Crystal; Method; Atomic volume [Å^3/atom]; experimental value
B2 MnNi; LDA; 11.3; volume = 13.23 Å³/atom (diffraction)